First-principles data

HfSn2S6 (R-3) was studied in r2SCAN+D3(BJ), where its formation enthalpy equals -0.96 eV atom⁻¹.

Within r2SCAN, the barium radium selenide BaRaSe$_2$ (Pmmn, no. 59) (2/2 superlattice) is found to have an average distance from Ba to its 6 nearest neighbors of 3.347 Å.

HgZn4STe4 (I-4) was studied in PBEsol, where its incompressibility equals 53 GPa.

Within PBEsol, Nb (Pm-3n) is found to have a volume of 18.0 Å³/atom. Measurements on Nb (Im-3m) find a volume of 18.07 Å³/atom (diffraction).

TaGdSbO (P4/nmm, no. 129) was studied in PBEsol+SOC, where its net spin moment equals 1.73 μ_B/atom.

Within MN15, α-anhydrous magnesium sulfate is found to have a calculated lowest direct band-gap energy E$_{dir}$ of 9.631 eV.

Within HSE06, In2AsSb (C2/m) is found to have a near-Fermi-level density of states (DOS, window half-width ≈ 0.4 eV) of 0.412 states/eV per atom.

Within LDA, the Sc-Ga-Al compound ScGaAl (P$\bar{6}$m2, no. 187) is found to have a frequency of the lowest Γ-point optical mode (negative values denote imaginary frequencies) of 101.8 cm⁻¹.